Experimentally, unstrained MgTiO3 (geikielite, R-3) has a band gap of 3.7 eV. When magnesium metatitanate (P4mm, tetragonal) (lattice fixed to that of MgHfO3) is calculated with PBEsol+U, the computed energy gap is 2.86 eV. We ran MS2 on RhNi3Al4 (P4/mmm, tetragonal) and found that its mean density of states in a window of roughly ±0.2 eV centred on E_F is 0.344 states/eV per atom. We ran r²SCAN+D3(BJ) on Y2ScInN4 (I-4m2, tetragonal) and found that its computed energy gap is 1.23 eV. In the lab, unstrained ErS (Fm-3m) shows a volume of 20.15 Å³/atom (diffraction). When NaCl-type erbium monosulfide (+2.4% uniaxial strain parallel to [001]) is calculated with r2SCAN (remark: not the ground state; doubtful: the cells may be in different spin or electronic states, so their differences needn't come from the stated change), the average volume per atom is 21.6 A^3/atom.